| compound | space group | case | method | remark | calculated band gap [eV] | experiment |
|---|---|---|---|---|---|---|
| indium(II) telluride (InTe) | - | (110)-oriented film, thickness ≈ 13 Å, Hg substituted for the outermost In | GGA-PBEsol | - | 0.00 | - |
| orthorhombic platinum monogermanide | - | (010) surface plane, 3.7 Å thick | GGA-PBEsol | - | 0.00 | bulk PtGe (Pnma): band gap 0 eV (a metal, no gap) |
| dimagnesium silicide (Mg$_{2}$Si) | - | (111)-oriented film, thickness ≈ 15 Å, Pb substituted for the outermost Mg | DFT-LDA | - | 0.00 | - |
| In5P4As | Imm2 | - | HSE06@PBE | - | 0.82 | - |
| rock-salt BaS | Fm-3m | (110) surface, 11.4 Å film | PBE+D3(BJ) | - | 1.61 | bulk BaS (Fm-3m): band gap 3.88 eV |
| AuCuSn$_{2}$ | Pnnm | (100) surface plane, 10.5 Å thick | PBE+D3(BJ) | - | 0.00 | - |
| ordered Ge$_{0.5}$Si$_{0.5}$O$_{2}$ | Cmmm | (100) surface plane, 12.3 Å thick | PBEsol+D3(BJ) | - | 2.36 | - |
| CdHg2Te3 | Imm2 | (010) surface, 13.8 Å film | revPBE+D3(BJ) | - | 0.85 | - |
| α-quartz germanium oxide | - | - | HSE06@PBE | - | 5.52 | band gap 6.6 eV (hexagonal, quartz type) |
| Cd2Zn2SnGeO8 | Pmm2 | - | HSE06@PBE | - | 2.23 | - |
| ZrO2 | P42/nmc | (100) surface, 3.6 Å film | vdW-DF-cx | - | 3.54 | bulk ZrO2 (tetragonal, P42/nmc): band gap 5.8 eV |
| Sb$_{2}$STe$_{2}$ | R3m | 2D sheet, 3 layers thick | DFT-LDA | - | 0.00 | - |
| beta-cristobalite silicon dioxide | I-42d | (110) surface plane, 12.5 Å thick | PBE0@PBE | - | 6.34 | bulk SiO2 (hexagonal, P3121): band gap 8.9 eV (direct) |
| LaScTaNbO$_{8}$ | Cm | - | HSE | - | 4.56 | - |
| Y2ScInN4 | I-4m2 | (100) surface, 7.2 Å film | DFT-LDA | - | 1.02 | - |
| W$_{2}$MoS$_{6}$ | Cm | 2D sheet, layer number N = 1 | HSE06@PBE | - | 2.44 | - |
| ordered Ga$_{2}$Se$_{1.5}$Te$_{1.5}$ | Cm | - | DFT-LDA | - | 0.00 | - |
| CuPt-ordered In$_{0.5}$Ga$_{0.5}$Sb | - | (11-20) surface plane, 4.5 Å thick | PBE+D3 | - | 1.03 | bulk In0.5Ga0.5Sb (alloy, F-43m): band gap 0.34 eV |
| ordered Si$_{1.5}$Ge$_{0.5}$C | C222$_{1}$ | - | HSE06@PBE | - | 0.97 | - |
| ZrNCl | R-3m | sheet, 1 layer | HSEsol | - | 2.89 | bulk ZrNCl (R-3m): band gap 2.5 eV |
| ordered Mg$_{0.6}$Cd$_{0.4}$O | Immm | - | HSE06@PBE | - | 2.83 | - |
| rock-salt caesium chloride | - | (110) surface plane, 7.3 Å thick | PBEsol+D3(BJ) | - | 3.87 | bulk CsCl (Pm-3m): band gap 8.3 eV |
| ordered Al$_{0.25}$Ga$_{0.75}$Te$_{0.5}$Se$_{0.25}$S$_{0.25}$ | P3m1 | - | r2SCAN+rVV10 | - | 0.90 | - |
| ordered In$_{0.4}$Ga$_{0.6}$As | Cm | (010) surface plane, 4.1 Å thick | r²SCAN | - | 1.86 | In0.4Ga0.6As (alloy, F-43m): band gap 0.9 eV (polycrystal, direct, n-type, extrapolated to 0 K, optical absorption) |
| ScGeBiTe$_{4}$ | R3m | - | HSE | - | 1.06 | - |
| ReMoO$_{6}$ | - | 2D sheet | RPBE | - | 0.00 | - |
| ordered In$_{0.5}$Al$_{0.5}$GaS$_{3}$ | Cm | (010) surface plane, 7.4 Å thick | HSE06@PBE | - | 1.75 | - |
| SnSb2Te4 | R-3m | - | TPSS | doubtful: the gap is so narrow that the bands may be crossed or inverted | 0.13 | - |
| CaCo2As2 | - | (101) film, about 7 Å thick (on the ordered crystal's own axes) | DFT-LDA | - | 0.00 | - |
| α-vanadia | - | 2D sheet, 2 layers thick | HSEsol | - | 3.41 | bulk V2O5 (Pmmn): band gap 2.17 eV |
| ordered Na$_{0.5}$Li$_{0.5}$NbBr$_{6}$ | Pc | - | r2SCAN+rVV10 | - | 1.70 | - |
| CuI | P3m1 | sheet, 2 layers | DFT-LDA | - | 1.85 | bulk CuI (F-43m): band gap 2.95 eV |